Within r2SCAN, ZrOs2B (Pm-3m) is found to have a ΔE_f of 0.15 eV per atom.

PbGeTe2 (R3m) was studied in r2SCAN+rVV10, where its ΔE_f equals -0.23 eV per atom.

Within r2SCAN, LaAcTa2O8 (I-4) is found to have a ΔE_f of -3.50 eV per atom.

Rb3Mn2P2F (I4/mmm) was studied in r2SCAN, where its ΔE_f equals -1.19 eV per atom.

Li10Si2As (R-3m) was studied in PBE, where its ΔE_f equals -0.38 eV per atom.

Cs2PoF6 (C2/m) was studied in HSE06, where its ΔE_f equals -2.61 eV per atom.

Sr2HfTiO6 (P21) was studied in r2SCAN, where its ΔE_f equals -3.54 eV per atom.

NiVCl6 (R-3) was studied in r2SCAN+rVV10, where its ΔE_f equals -1.26 eV per atom.

Within r2SCAN, Ba2Ag (Fm-3m) is found to have a ΔE_f of -0.11 eV per atom.

Within PBE, ScSb (scandium antimonide) (P63/mmc) (NM calculation) is found to have a ΔE_f of -0.95 eV per atom. Measurements on ScSb (Fm-3m) find a formation enthalpy of -224 kJ/mol (298 K, direct synthesis calorimetry).

Within r2SCAN, La2IrSi (Cmc21) is found to have a ΔE_f of -0.81 eV per atom.

Tl2TeBr6 (I4/m) was studied in r2SCAN, where its ΔE_f equals -0.70 eV per atom.

Si2I2Br3 (P-1) was studied in r2SCAN+D4, where its ΔE_f equals -0.45 eV per atom.

Within r2SCAN, Sc3B5C (Cmcm) is found to have a ΔE_f of -0.85 eV per atom.

Be11C4N2 (P63mc) was studied in r2SCAN, where its ΔE_f equals -0.50 eV per atom.

BiAl2SbO6 (P-1) was studied in r2SCAN+rVV10, where its ΔE_f equals -2.37 eV per atom.